DFT results

At the PET-OMat-S (machine-learned potential) level, AgCuAl3 [P3m1] (-0.8% biaxial strain in the (0001) plane) shows a strain energy Es of 1.088 meV atom⁻¹ and a mean in-plane stress (negative in compression) of -1.311 GPa.
At the DFT (PBE) level, B2 CoGa [Pm-3m] shows a density of electronic states g(E) within roughly 0.2 eV on either side of the Fermi level of 0.625 states/eV per atom and a mean carrier speed at the Fermi energy of 2.517 10⁵ m/s.
According to PET-OMat-S (machine-learned potential), Co4RuSi10 [No. 139] (-1% biaxial strain parallel to (001)) has an atomic volume of 13.2 A^3/atom.
At the PBE0 level, FeVP [No. 216] shows a theoretical smallest valence-to-conduction band gap at the same k-point of 2.985 eV.
According to PET-MAD-S 1.6 (machine-learned potential), Al4Ag2NbMo [No. 25] (-2.4% biaxial strain parallel to (100)) has a strain energy Es of 12.82 meV atom⁻¹ and a mean in-plane stress (negative in compression) of -5.526 GPa.
At the MACE-MPA-0 (machine-learned potential) level, Ti2Ta3C5 [No. 12] (uniaxial strain ∥ [010]: -0.75%) shows a strain energy Es of 1.254 meV atom⁻¹ and an axial stress under uniaxial loading (tensile positive) of -5.020 GPa.
According to LDA (VWN), CdPbSe2 [No. 31] (remark: doubtful: the gap is so narrow that the bands may be crossed or inverted) has a theoretical band gap of 0.08 eV.
Experimentally, SnO2 (P42/mnm) has a volume of 11.92 Å³/atom (diffraction). According to DFT (PBE), fluorite-type SnO2 [Fm-3m] has an atomic volume of 11.7 A^3/atom.
According to PBE+D3, thallium(III) arsenate [No. 82] has a hole effective mass mh* harmonically averaged over directions of 5.008 m_e.
At the HSE06@PBE level, LiH [Fm-3m] (-2% biaxial strain in the (111) plane) shows a theoretical band gap of 3.94 eV.
At the PET-OMat-S+D3(BJ) (machine-learned potential) level, TiZrBa2O6 [No. 225] (remark: without LO-TO splitting) shows a highest optical phonon frequency at Γ of 765 cm⁻¹.
Experimentally, InBr (Cmcm) has a smallest direct gap of 2.33 eV (2 K, polarised reflection). According to r2SCAN+rVV10, indium(I) bromide [No. 63] has a theoretical smallest valence-to-conduction band gap at the same k-point of 1.588 eV.